Simulation summary

compound; symmetry; case; measured; functional; remark; result
monoclinic ReO2; P21/c; -; density 11.4 g/cm³ (distorted rutile); PBE; -; "density 10.99 g/cm³; energy above competing phases 103 meV/atom; cohesive energy 6.08 eV/atom; states at Fermi level 0.50 per eV per atom"
spinel cadmium chromium sulfide; Fd-3m, #227; transition: Curie; -; r2SCAN+rVV10 fit to orders, mean field; -; mean-field Curie temperature by the fit to orders 238 K
WIn2O6; Pbcn, #60; -; -; r2SCAN; -; volume 12.1 Å³ per atom
AlPt2LaGe; P4/nmm, #129; -; -; r2SCAN; -; formation energy -1.12 eV per atom
Hg3Te2I2; I213, #199; -; Hg3Te2I2 (C2/c): band gap 1.93 eV (direct); HSE06; -; calculated band gap 2.47 eV
SnIrGd; P-62m, #189; -; -; PBE; -; net magnetic moment 0.00 μB per atom
ScKO2; R-3m, #166; -; -; r2SCAN; -; volume 13.7 Å³ per atom
IrRuP; F-43m, #216; -; -; r2SCAN; -; bulk modulus 283 GPa
CrAgK3O5; Cmcm, #63; -; -; r2SCAN+U; -; density 3.14 g/cm³
TiAlMgGdO6; Pc, #7; -; -; r2SCAN+U; -; calculated band gap 3.77 eV
antimony trioxide; P21/m, #11; -; Sb2O3 (Fd-3m): volume 17.10 Å³/atom (diffraction); r2SCAN+rVV10; -; volume 19.8 Å³ per atom
CrK2CsO4; I-42m, #121; -; -; r2SCAN+U; the magnetic order is undecided; net magnetic moment 0.12 μB per atom
MnCs2F5; P4/mmm, #123; -; -; r2SCAN+U+rVV10; -; formation energy -3.02 eV per atom
HfLaN2F; I4/mcm, #140; -; -; HSE06; -; volume 14.4 Å³ per atom
AgTmF4; P4/nbm, #125; -; -; HSE06; 4f levels left out; calculated band gap 4.76 eV
Ta2Te3; C2/m, #12; -; -; r2SCAN; -; formation energy -0.42 eV per atom
Li2SrRh3; P6/mmm; -; -; r2SCAN; -; formation energy -0.17 eV per atom
PbBa4KGe2; I4/mcm, #140; -; -; r2SCAN; -; "density 4.77 g/cm³; energy above competing phases 26 meV/atom; cohesive energy 3.06 eV/atom; states at Fermi level 0.31 per eV per atom"
Li2MgHgAs2; P-4m2; -; -; HSE06; -; calculated least direct gap 0.75 eV
SnKP; P63mc, #186; -; -; HSE06; -; calculated band gap 1.46 eV
Ga5CoY; P4/mmm, #123; -; -; r2SCAN; -; "density 6.96 g/cm³; cohesive energy 3.74 eV/atom; states at Fermi level 0.26 per eV per atom"
MnHgTe; P4/nmm, #129; -; -; r2SCAN; -; "largest atomic moment 4.18 μB; magnetisation 0.00 T; size of the spin polarisation at Fermi level 0.0 %; lead of parallel spins over the best other order -315 meV per magnetic atom"
EuRb4Si2Te6; C2, #5; -; -; PBE; -; volume 40.6 Å³ per atom
potassium ferrate(V); Fmm2, #42; -; -; r2SCAN+U; -; formation energy -1.50 eV per atom
CoRhP; P4/nmm; -; -; r2SCAN; -; volume 12.6 Å³ per atom
Be2SiON2; Pmc21; -; -; r2SCAN; -; volume 7.9 Å³ per atom
BiC6F3; P3m1, #156; -; -; r2SCAN+rVV10; -; formation energy -0.98 eV per atom
Pd3Sb; Pmmn; -; -; r2SCAN; -; "density 11.29 g/cm³; energy above competing phases 41 meV/atom; cohesive energy 4.10 eV/atom; states at Fermi level 0.54 per eV per atom"
IrPbCa2O6; R3, #146; -; -; r2SCAN; -; formation energy -1.93 eV per atom
CrTiAs; P-62m, #189; -; -; r2SCAN; -; "largest atomic moment 2.55 μB; magnetisation 0.55 T; size of the spin polarisation at Fermi level 51 %; lead of parallel spins over the best other order 39 meV per magnetic atom"
MoSrRa2O6; P21, #4; -; -; r2SCAN; -; volume 17.0 Å³ per atom
Ir2Os3Hf4Sb4; P-43m, #215; -; -; PBE; -; "density 13.74 g/cm³; energy above competing phases 183 meV/atom; cohesive energy 6.30 eV/atom"